Task: estimate the LDA (VWN) result for CaCuAl (P-62m).
Answer: near-Fermi-level density of states (DOS, window half-width ≈ 0.2 eV) 0.547 states/eV per atom

Q: What does BEEF-vdW give for AgNiTi$_{2}$ (P4/mmm)?
A: The near-Fermi-level density of states (DOS, window half-width ≈ 0.2 eV) is 1.369 states/eV per atom and the ⟨v$_{F}$⟩ is 2.691 10⁵ m/s.

Q: What does GAM give for LaFeGa5 (P4/mmm) (remark: not the ground state; doubtful)?
A: The near-Fermi-level density of states (DOS, window half-width ≈ 0.2 eV) is 0.529 states/eV per atom.

Task: estimate the rVV10 result for Al$_{3}$GaSeTe$_{5}$ (Pm).
Answer: near-Fermi-level density of states (DOS, window half-width ≈ 0.2 eV) 0.071 states/eV per atom

Q: What does DFT (PBEsol) give for orthorhombic PdTi martensite (+1.2% biaxial strain in the (100) plane)?
A: The near-Fermi-level density of states (DOS, window half-width ≈ 0.2 eV) is 1.198 states/eV per atom, the ⟨v$_{F}$⟩ is 2.848 10⁵ m/s, the strain-induced change in total energy is 2.726 meV/atom and the direction-averaged in-plane stress σ$_{ip}$ (positive for tension) is 2.776 GPa.

Q: What does DFT (PBEsol) give for CoV (Pm$\bar{3}$m)?
A: The near-Fermi-level density of states (DOS, window half-width ≈ 0.2 eV) is 1.083 states/eV per atom, the ⟨v$_{F}$⟩ is 2.576 10⁵ m/s, the spin polarisation of the electronic states near the Fermi level is 67.52 % and the largest on-site spin moment is 1.177 Bohr magnetons.

Task: estimate the BEEF-vdW result for bcc Ta (-1% uniaxial strain along [001]).
Answer: near-Fermi-level density of states (DOS, window half-width ≈ 0.2 eV) 1.384 states/eV per atom, ⟨v$_{F}$⟩ 5.727 10⁵ m/s, direction-averaged Drude plasma frequency 8.603 eV, intraband plasma energy for polarisation parallel to the basal plane 8.545 eV, bare c-axis plasma frequency ω$_{p}$,c 8.718 eV and (ρλ)_avg over directions 4.346 10⁻¹⁶ Ω m²
Experiment gives unstrained Ta (Im-3m) a plasma energy of 7.2 eV (295 K, Drude fit) and a plasma energy of 6.2 eV.

Task: estimate the HSE03 result for Ir$_{2}$La$_{2}$Ni (Immm).
Answer: near-Fermi-level density of states (DOS, window half-width ≈ 0.2 eV) 0.412 states/eV per atom